DFT results

Compound; Symmetry; Method; Volume per atom [Å³/atom]; observed
Rb; #229; PBEsol; 84.9; volume 88.37 Å³/atom (77 K, diffraction)
tetragonal WO3; #129; PET-OMat-S (machine-learned potential); 14.3; volume 13.83 Å³/atom (diffraction)
WTi3Se5TeS2; #156; rVV10; 22.4; -
PdPt3Hg2Te6; P-3m1; r2SCAN; 25.3; -
orthorhombic TiNiSi; #62; PBEsol; 12.8; volume 13.19 Å³/atom (diffraction)
CoNiAl2; #123; PBEsol; 11.5; -
L10 CuNi; -; r2SCAN; 10.9; -
ordered Cd0.5Zn0.5S; #160; Stillinger-Weber (force field); 22.1; -
R-Nb2O5; C2/m; PBE; 14.3; volume 14.64 Å³/atom (diffraction)
ordered Na0.75Li0.25F; #221; PBE; 12.1; -
ordered AgAsS1.5Te0.5Se; #8; PET-OMat-S (machine-learned potential); 27.9; -
TiTaGeSi3; #5; PET-OMat-S (machine-learned potential); 14.9; -
SrAl2Si2; #164; PBEsol; 22.2; -
PbLa2O4; Cmcm; MACE-MPA-0 (machine-learned potential); 18.2; -
Sc2O3; #167; SevenNet-l3i5 (machine-learned potential); 12.0; Sc2O3 (Ia-3): volume 11.89 Å³/atom (296 K, diffraction)
ZrSn2GeO8; Pm; SevenNet-l3i5 (machine-learned potential); 12.1; -
Sc3Al2InN6; #12; LDA; 10.3; -
Bi4O4TeSe; #65; SevenNet-l3i5 (machine-learned potential); 20.0; -
ordered ZrSi0.5Ge0.5O4; #82; rigid-ion Morse (force field); 10.2; -
NaMgP; #36; PBEsol; 24.5; -
ScTaO4; Cmc21; MACE-MPA-0 (machine-learned potential); 13.0; -
Ga2LaYO6; R32; MACE-MPA-0 (machine-learned potential); 11.8; -
MoReS4; #12; PBE+D3(BJ); 17.0; -
AgCuSn; #139; SevenNet-0 (machine-learned potential); 19.0; -